Compound & Space group & System & Method & Result & measured \\
\hline
Mo$_{9}$Pt$_{2}$Ag & P2/m, No. 10 & Nb substituting for Mo (NbMo) (site 2 of 4), sublattice concentration 1/18 & EV93 & density of electronic states g(E) within roughly 0.4 eV on either side of the Fermi level 0.830 states/eV per atom & - \\
MgZr$_{12}$Al$_{3}$ & P4/mmm, No. 123 & Sn substituting for Al (SnAl) (site 1 of 2), sublattice concentration 1/6 & optB88-vdW & density of electronic states g(E) within roughly 0.4 eV on either side of the Fermi level 0.964 states/eV per atom & - \\
Zn2SiO4-V & Imma & - & r2SCAN & lattice constant a 5.748 angstrom; cell length b 11.51 angstrom; c 8.397 angstrom & a = 5.74, b = 11.507, c = 8.396 Å (diffraction, on the paper's own axes) \\
NaLiZnSe2 & C2/m & - & PBEsol & electron effective mass m* 0.18 m_0 & - \\